Simulation summary

PET-OMAD-S (machine-learned potential) gives the (100) surface of Ti2Pt2AlAs [Pmn21] (3.9 Å film) a surface energy of 1.62 J/m2.

PBE+D3(BJ) predicts that substitutional bismuth on the silicon site in sinoite (Si$_{2}$N$_{2}$O) (1 in 12) has a net spin moment of the cell of 1 μB and a largest spin moment on one atom of 0.276 μB.

WC gives InSbSTe$_{2}$ [R3m, no. 160] (remark: doubtful: the gap is so narrow that the bands may be crossed or inverted) a computed band gap of 0.08 eV.

rVV10 gives Bi substituting for Ta (6-fold site) in W2Ta2S3Te3Se2 [P3m1] (12.5% Bi) (remark: doubtful: the cells may differ in a second way, such as a distortion that only some of them made, so their differences needn't come from the stated change) a density of states within about 0.4 eV of the Fermi level of 0.440 states/eV per atom.

DFT-PBE predicts that MoSi2-type Hf2Cu [I4/mmm] has a lattice constant a of 3.185 Å and a lattice constant c of 11.20 Å. As measured, it has a = 3.164, c = 11.153 Å (C11b).

DFT-PBE predicts that RuO$_{2}$ [P4$_{2}$/mnm, no. 136] has a volume of 10.8 Å³/atom. In the lab, it shows a volume of 10.45 Å³/atom (diffraction).

PBE+D3(BJ) predicts that substitutional chlorine on the selenium site in ordered W$_{0.5}$Mo$_{0.5}$S$_{1.75}$Se$_{0.25}$ [P3m1, no. 156] (1 in 4) (remark: doubtful: the moment doesn't fit the electron count, so bands are partly filled on this k-mesh) has a net spin moment of the cell of 0.776 μB and a largest spin moment on one atom of 0.160 μB.

DFT-PBE predicts that GaAlSb2 [R3m] has a lattice constant a of 4.402 Å, a lattice constant c of 21.55 Å, a density of 4.686 g/cm³, a mean distance to the nearest neighbour of 2.694 Å and a shortest distance between two atoms of 2.693 Å.

DFT-PBEsol gives ordered Ta$_{0.5}$Nb$_{0.5}$As$_{0.5}$P$_{0.5}$ [Imm2, no. 44] (remark: doubtful) a mean Fermi velocity of 3.236 10⁵ m/s.

DFT (LDA) predicts that VNbN$_{2}$ [P$\bar{6}$, no. 174] has a density of states within about 0.4 eV of the Fermi level of 0.246 states/eV per atom.

DFT (LDA) predicts that a (110)-oriented rocksalt CsF surface [Fm$\bar{3}$m, no. 225] (8.4 Å film) has a computed band gap of 4.51 eV. Experimentally, bulk CsF (Fm-3m) has a band gap of 10.0 eV.

DFT-PBEsol gives S substituting for N in TiNbN2 [I41/amd] (12.5% S) a lattice constant a of 4.395 Å, a lattice constant c of 8.813 Å, a mean distance from the doped site to its 6 nearest neighbours of 2.405 Å and a change in volume per atom of 7.195 %.

PBEsol+U predicts that a (100)-oriented rutile TiO$_{2}$ surface (13.8 Å film) (remark: doubtful: it includes the strain energy of another functional's geometry) has a surface energy of 0.96 J/m2. Measurements on TiO2 (rutile, P42/mnm) find a mean surface energy of 2.2 J/m² (anhydrous surface).

PET-OMAD-S (machine-learned potential) gives NaCsSe [F$\bar{4}$3m, no. 216] a volume of 38.7 Å³/atom. Measurements on NaCsSe (P4/nmm) find a volume of 33.56 Å³/atom (diffraction).

DFT (LDA) predicts that the (110) surface of MgGeAs2 [I-42d] (8.4 Å film) has an electron affinity of 4.44 eV.

DFT-PBEsol gives a (001)-oriented HfBa$_{2}$O$_{4}$ surface [I4/mmm, no. 139] (20.3 Å film) (remark: doubtful: it includes the strain energy of another functional's geometry) a surface energy of 0.58 J/m2.